[r2SCAN meta-GGA] cubic ordered CdSe0.25S0.75 (P-43m): lowest zone-center optical phonon frequency (negative if imaginary) = 49.14 cm⁻¹, orientationally averaged electronic relative permittivity ε_r,∞ = 5.763, isotropically averaged refractive index n(λ → ∞) = 2.401, n_e − n_o = 0.000; vs lab value: CdSe0.25S0.75 (alloy, P63mc): refractive index 2.32 (film, transmission)
[MACE-MPA-0 (machine-learned potential)] Na2Mn2AsBi (P4mm): lowest zone-center optical phonon frequency (negative if imaginary) = 68.89 cm⁻¹
[PBE+D4] zinc-blende CuCl (F-43m), -2% uniaxial strain along [001]: lowest zone-center optical phonon frequency (negative if imaginary) = 134.1 cm⁻¹
[DFT (PBEsol)] cubic ZnTeO4 (F-43m): lowest zone-center optical phonon frequency (negative if imaginary) = -118.4 cm⁻¹, orientationally averaged electronic relative permittivity ε_r,∞ = 2.854, isotropically averaged refractive index n(λ → ∞) = 1.689, n_e − n_o = 0.000
[DFT (PBEsol)] NbS2, 2D sheet: lowest zone-center optical phonon frequency (negative if imaginary) = 215.5 cm⁻¹
[PET-OMat-S (machine-learned potential)] trigonal Cd5ZnS2Se4 (P3m1): lowest zone-center optical phonon frequency (negative if imaginary) = 23.95 cm⁻¹
[rigid-ion Morse (force field)] orthorhombic SrBaZr2O6 (Amm2) (remark: doubtful): lowest zone-center optical phonon frequency (negative if imaginary) = 75.83 cm⁻¹
[r2SCAN meta-GGA] hexagonal ZrN (P63/mmc), biaxially strained by -1.5% in the (11-20) plane: lowest zone-center optical phonon frequency (negative if imaginary) = 184.1 cm⁻¹
[r2SCAN meta-GGA] lonsdaleite (C): lowest zone-center optical phonon frequency (negative if imaginary) = 540.2 cm⁻¹
[r2SCAN meta-GGA] L12 Pd3Au (Pm-3m): lowest zone-center optical phonon frequency (negative if imaginary) = 121.6 cm⁻¹
[DFT (PBEsol)] defect chalcopyrite CdIn2Te4: lowest zone-center optical phonon frequency (negative if imaginary) = 45.39 cm⁻¹
[DFT (PBE)] ScGaN2 (P3m1), -2% biaxial strain in the (11-20) plane: lowest zone-center optical phonon frequency (negative if imaginary) = 145.2 cm⁻¹, orientationally averaged electronic relative permittivity ε_r,∞ = 6.604, isotropically averaged refractive index n(λ → ∞) = 2.570
[DFT (PBE)] rhombohedral Zr3Te2S (R32), biaxially strained by +1.6% in the (0001) plane: lowest zone-center optical phonon frequency (negative if imaginary) = 110.5 cm⁻¹
[EAM (force field)] Fe2PtCo (Pmmm): lowest zone-center optical phonon frequency (negative if imaginary) = 86.85 cm⁻¹
[PET-OMAD-S (machine-learned potential)] monoclinic ScTaMo2 (P2/m): lowest zone-center optical phonon frequency (negative if imaginary) = 114.1 cm⁻¹
[rigid-ion Morse (force field)] tetragonal SrTiO3 (P4mm), biaxially strained by +1.6% in the (001) plane: lowest zone-center optical phonon frequency (negative if imaginary) = 161.5 cm⁻¹